Calculations on CaY2Se4 (space group R-3m) with HSE06+D3 yield a theoretical bandgap of 2.36 eV.
With r²SCAN+rVV10, we obtain for alpha-BaZn₂As₂ (space group Pnma, orthorhombic) a theoretical bandgap of 0.47 eV. Experiment gives BaZn2As2 (tetragonal ThCr2Si2-type (beta), I4/mmm) a band gap of 0.23 eV (ceramic, four-probe dc conductivity).
Calculations on Ca₃Ni₈Ag (space group R3m, rhombohedral) with r²SCAN yield a theoretical bandgap of 0.00 eV.
With HSE06, we obtain for YGaF₆ (space group R3̄, rhombohedral) a theoretical bandgap of 9.31 eV.
Calculations on Ba4NTe2F (space group P4mm) with HSE06 yield a theoretical bandgap of 0.88 eV.
Calculations on BaYI₅ (space group P2₁/m, monoclinic) with HSE06 yield a theoretical bandgap of 3.11 eV.
Calculations on CaBe2Ge2-type HoIr₂Si₂ with r²SCAN (remark: 4f levels left out) yield a theoretical bandgap of 0.00 eV.
Calculations on SrBeS₂ (space group I4̄2d, tetragonal) with GW (G0W0@r²SCAN) yield a theoretical bandgap of 4.38 eV.
Calculations on SrScF₅ (space group C2/c, monoclinic) with r²SCAN yield a theoretical bandgap of 6.53 eV.
Calculations on RbLiZnO₂ (space group C2/c, monoclinic) with HSE06 yield a theoretical bandgap of 4.08 eV.
With HSE06, we obtain for NaPbI₃ (space group P3m1, trigonal) a theoretical bandgap of 2.17 eV.
With r²SCAN, we obtain for HoPtAs (space group P6₃/mmc, hexagonal) (remark: 4f levels left out) a theoretical bandgap of 0.00 eV.